First-principles data

Compound & Symmetry & Theory & Result & experimental value \\
\hline
YbB2 & P6/mmm & r2SCAN & log-log slope of magnetic moment versus volume -0.65; bulk modulus B 151 GPa & bulk modulus 182.2 GPa (hexagonal AlB2 type, powder, 300 K, synchrotron XRD in diamond anvil cell) \\
SrPdCuSb$_{2}$ & #119 & r2SCAN & minimum copper–antimony bond distance d$_{min}$ 2.65 Å; minimum palladium–antimony bond distance d$_{min}$ 2.65 Å; minimum strontium–antimony bond distance d$_{min}$ 3.53 Å & - \\